First-principles data

Formula; Space group; Case; Method; Remark; Result; experiment
Ba6ZrS8; Fm-3m, #225; neutral V_Ba center, 30-atom simulation cell; RS-DDH; -; "theoretical width of the largest electronic gap close to EF 2.413 eV; theoretical HOMO-LUMO gap 0.135 eV; total spin magnetic moment of the cell 2 μB; largest atomic spin magnetic moment 0.359 μB"; -
Nb2IrCo3; P63/mmc, #194; (10-10) face, t_film = 12.3 Å; HSE12s; doubtful: the cells may be in different spin or electronic states, so their differences needn't come from the stated change; work function 4.1 eV; -
potassium tetrafluoroargentate(III) (KAgF4); I4/mcm, #140; Cd_Ag center, 1 out of 4; HLE17; -; "total spin magnetic moment of the cell 1.008 μB; largest atomic spin magnetic moment 0.202 μB"; -
Mn5FeCo6; Cmmm; (010) surface, 6.0 Å film; r²SCAN+rVV10; -; "DOS within ~0.2 eV of EF 0.527 states/eV per atom; spin polarization near the Fermi level -25.82 %; largest atomic spin magnetic moment 3.693 μB"; -
Y4Ru3Ni; I4/mmm, #139; (100) face, t_film = 7.1 Å; HSE06; -; theoretical band-gap energy 0.0 eV; -
MnRuIrGe; F-43m, #216; (110) face, t_film = 4.2 Å; PBEsol; -; "DOS within ~0.2 eV of EF 1.143 states/eV per atom; largest atomic spin magnetic moment 3.335 μB"; -
Al5P2As3; C2; -; r²SCAN+D4; -; volume 22 A^3/atom; -
Cu2HfS2Se; P-1, #2; -; HSE06; -; "theoretical width of the largest electronic gap close to EF 1.530 eV; theoretical HOMO-LUMO gap 1.530 eV"; -
cubic perovskite strontium metasilicate; -; Mg_Sr center, 1 out of 8; r2SCAN; -; "unit cell dimension a 3.642 Å; average bond length at the dopant site (12 nearest neighbors) 2.546 Å; relative change in mean atomic volume -1.310 %"; -
HfNi3Ge2; P63/mmc, #194; neutral Ge_Ni center (11-fold site), 36-atom simulation cell; r²SCAN+rVV10; -; DOS within ~0.4 eV of EF 0.471 states/eV per atom; -
La5YAs6; C2/m, #12; (010) face, t_film = 19.3 Å; PBEsol; -; DOS within ~0.2 eV of EF 0.233 states/eV per atom; -
Au2CuSn3; Cmcm, #63; -; SG4; -; DOS within ~0.4 eV of EF 0.373 states/eV per atom; -
Y8C4Bi; C2/m, #12; (110) face, t_film = 6.9 Å; r2SCAN; -; "mean NN distance 2.360 Å; vertical distance between the film's topmost and bottommost nuclei 5.928 Å; min. internuclear distance 2.219 Å"; -
Ca2Sc2AlSe6; C2/m, #12; -; PET-MAD-S 1.6 (machine-learned potential); -; formation energy from the elements -1.8 eV atom⁻¹; -
Rh3CuZn2; Cmmm; -; r2SCAN; -; DOS within ~0.4 eV of EF 1.079 states/eV per atom; -
LaCu2P2; P4/nmm, #129; (100) face, t_film = 8.4 Å; r2SCAN; -; DOS within ~0.2 eV of EF 0.198 states/eV per atom; -
FeCo4Pt5; Pmmm, #47; -; PBEsol; -; total magnetic moment per atom 1.2 μB per atom; -
La6CoZn2; P-62m, #189; neutral V_La center (14-fold site), 27-atom host supercell, chemical potentials taken from the elemental phases; r2SCAN; -; formation enthalpy 1.3 eV; -
Ni2AgSn; Ama2, #40; (100) face, t_film = 6.6 Å; LDA; -; work function 4.9 eV; -
In2F3; C2/m, #12; (010) face, t_film = 4.3 Å; AM05; -; electron affinity 3.6 eV; -
BeCd2SeTe2; Imm2, #44; -; HSE06; -; "unit cell dimension a 4.231 Å; lattice parameter b 4.289 Å; cell length c 18.82 Å; theoretical density 5.524 g cm⁻³; mean NN distance 2.585 Å; min. internuclear distance 2.385 Å"; -
IrPt8; I4/mmm, #139; (001) face, t_film = 5.8 Å; optPBE-vdW; -; work function 5.9 eV; -
La2PdNiSb2; P-6m2, #187; (11-20) face, t_film = 6.7 Å; r2SCAN; -; "mean NN distance 2.729 Å; vertical distance between the film's topmost and bottommost nuclei 5.073 Å; min. internuclear distance 2.461 Å"; -
AuCu2; I4/mmm, #139; Ag_Au center, doped with 20% silver; PBEsol+D3(BJ); -; DOS within ~0.4 eV of EF 0.280 states/eV per atom; -
MnSe2O5; C2/c, #15; (001) face, t_film = 7.6 Å; HSE06; -; theoretical band-gap energy 3.8 eV; -
TiTaNb6; Amm2, #38; Mn_Nb center (site 2 of 4), 1 out of 24; HSEsol; -; DOS within ~0.4 eV of EF 0.999 states/eV per atom; -
Sr2Ca3Bi2O2; P-4m2, #115; -; LDA; doubtful: it includes the strain energy of another functional's geometry; enthalpy of mixing ΔH_mix from the P4/mmm end members Sr5Bi2O2 and Ca5Bi2O2 12.75 meV atom⁻¹; -
Ca4IrZn; C2/c, #15; (001) face, t_film = 11.0 Å; PBEsol; -; DOS within ~0.2 eV of EF 0.807 states/eV per atom; -
TiMnRhSn; F-43m; neutral Sn vacancy, 32-atom cell; HLE16; doubtful: the moment doesn't fit the electron count, so bands are partly filled on this k-mesh; "total spin magnetic moment of the cell 25.32 μB; largest atomic spin magnetic moment 3.974 μB"; -
NbAu4; I4/m, #87; (110) face, t_film = 13.5 Å; vdW-DF-C09; -; work function 4.9 eV; -
ScSeS; P-1; -; SevenNet-0 (machine-learned potential); -; volume 22 A^3/atom; -
Bi2OS2; Cmc21, #36; Sn_Bi center (3-fold site), 1 out of 12; DD-RSH-CAM; -; "theoretical width of the largest electronic gap close to EF 0.583 eV; theoretical HOMO-LUMO gap 0.580 eV; total spin magnetic moment of the cell 1 μB; largest atomic spin magnetic moment 0.133 μB"; Bi2OS2 (P4/nmm): optical gap 0.99 eV (from a Tauc plot that assumes a direct transition, at an unstated temperature, by diffuse reflectance, on a powder)